[LAK] fcc Ti, (110)-plane biaxial strain: +3%: N(E) within ~0.2 eV of EF = 1.466 states/eV per atom, average Fermi velocity = 3.430 10⁵ m/s
[r2SCAN] rock-salt NbC (Fm-3m), on the lattice of NbN: N(E) within ~0.2 eV of EF = 0.334 states/eV per atom, average Fermi velocity = 8.770 10⁵ m/s, Hill shear modulus = 238.0 GPa, Hill-averaged Young's modulus = 590.4 GPa, elastic constant C11 = 825.8 GPa, elastic constant C12 = 155.1 GPa; vs expt.: unstrained NbC (Fm-3m): shear modulus 198 GPa (room-temperature experiment of Brown et al. 1966), Young's modulus 429 GPa (polycrystal, 300 K, nanoindentation); unstrained NbC (rock salt, Fm-3m): C11 620 GPa (single crystal), C12 200 GPa (single crystal)
[vdW-DF-cx] Mo (P63/mmc), at 6 GPa: N(E) within ~0.2 eV of EF = 1.244 states/eV per atom, average Fermi velocity = 5.364 10⁵ m/s
[PBE+D3(BJ)] ReSSe (R3m, rhombohedral), lattice parameters set to WSSe values: N(E) within ~0.2 eV of EF = 0.908 states/eV per atom, average Fermi velocity = 2.645 10⁵ m/s, Hill shear modulus = 23.17 GPa, Hill-averaged Young's modulus = 58.34 GPa, elastic constant C11 = 82.96 GPa, elastic constant C12 = 7.82 GPa
[PBE+D3(BJ)] 1T-PtSe2 (remark: doubtful): N(E) within ~0.2 eV of EF = 0.239 states/eV per atom, average Fermi velocity = 4.360 10⁵ m/s
[PBEsol] YbSi (Cmcm) (remark: doubtful: two programs disagree under PBEsol): N(E) within ~0.2 eV of EF = 0.409 states/eV per atom, average Fermi velocity = 3.783 10⁵ m/s
[PBE] GeSi4C4Sn (Imm2, orthorhombic), (001)-plane biaxial strain: +1.5% (remark: doubtful: the k-mesh, or the interpolation on it, may be too coarse): N(E) within ~0.2 eV of EF = 0.135 states/eV per atom
[vdW-DF2] Nb2RuAg (P4/mmm), on the lattice of Nb2RuCu: N(E) within ~0.2 eV of EF = 0.934 states/eV per atom, average Fermi velocity = 2.835 10⁵ m/s
[TPSS] RhPt (P-6m2, hexagonal), at 8 GPa: N(E) within ~0.2 eV of EF = 1.921 states/eV per atom, average Fermi velocity = 3.324 10⁵ m/s
[SCAN] InB3N2As2 (P3m1): N(E) within ~0.2 eV of EF = 0.107 states/eV per atom
[PBE] Mn2AlSb (P21), -0.8% biaxial strain in the (100) plane: N(E) within ~0.2 eV of EF = 0.496 states/eV per atom, spin polarization near the Fermi level = -45.91 %, maximum local spin moment = 2.313 μ_B, E_strain = 1.222 meV per atom, half-trace of the in-plane stress tensor (compression negative) = -1.725 GPa
[r2SCAN] TaMoS2Se2 (P3m1, trigonal), at 1.5 GPa: N(E) within ~0.2 eV of EF = 0.414 states/eV per atom
[PBEsol] TaSi2C3 (P3m1, trigonal), uniaxial strain ε = -1.5% along [0001]: N(E) within ~0.2 eV of EF = 0.379 states/eV per atom, E_strain = 3.251 meV per atom, σ_uniaxial (tensile > 0) = -6.044 GPa
[r2SCAN] WRuO4 (Cmmm, orthorhombic), (010)-plane biaxial strain: -2%: N(E) within ~0.2 eV of EF = 0.394 states/eV per atom
[revTPSS] Ga2NAs (P3m1, trigonal): N(E) within ~0.2 eV of EF = 0.136 states/eV per atom
[AM05] tetragonal WSi2 (I4/mmm), +1.2% uniaxial strain along [110]: N(E) within ~0.2 eV of EF = 0.084 states/eV per atom
[MS2] HfNi2Si2 (I4/mmm, tetragonal), at 9 GPa: N(E) within ~0.2 eV of EF = 0.515 states/eV per atom
[PBEsol] CeRhZn2In3 (P-4m2, tetragonal): N(E) within ~0.2 eV of EF = 1.112 states/eV per atom, spin polarization near the Fermi level = 48.81 %, maximum local spin moment = 0.502 μ_B
[PBEsol] Ti2TaMo3 (Cmmm, orthorhombic), (001)-plane biaxial strain: +1%: N(E) within ~0.2 eV of EF = 1.045 states/eV per atom, E_strain = 2.335 meV per atom, half-trace of the in-plane stress tensor (compression negative) = 2.581 GPa
[r2SCAN+D3(BJ)] Au (Fm-3m, cubic), uniaxial strain ε = +0.8% along [001]: N(E) within ~0.2 eV of EF = 0.269 states/eV per atom, average Fermi velocity = 14.34 10⁵ m/s, E_strain = 0.121 meV per atom, σ_uniaxial (tensile > 0) = 0.321 GPa
[PBEsol] BaSrNb2O6 (P4/mmm), +2.25% shear strain between [110] and [001]: N(E) within ~0.2 eV of EF = 0.248 states/eV per atom, E_strain = 1.505 meV per atom, τ = 1.610 GPa
[SCAN] Mg5In (P-62m, hexagonal), uniaxial strain ε = -0.75% along [0001] (remark: doubtful): N(E) within ~0.2 eV of EF = 0.420 states/eV per atom
[r2SCAN] MnCoNi6 (P4/mmm): N(E) within ~0.2 eV of EF = 0.855 states/eV per atom, spin polarization near the Fermi level = -65.76 %, maximum local spin moment = 3.631 μ_B
[r2SCAN] gamma TiAl: N(E) within ~0.2 eV of EF = 0.781 states/eV per atom, average Fermi velocity = 4.154 10⁵ m/s, Hill shear modulus = 78.50 GPa, Hill-averaged Young's modulus = 193.8 GPa, elastic constant C11 = 213.2 GPa, elastic constant C12 = 66.62 GPa; vs expt.: TiAl (γ, P4/mmm): shear modulus 75.7 GPa (298 K), Young's modulus 175 GPa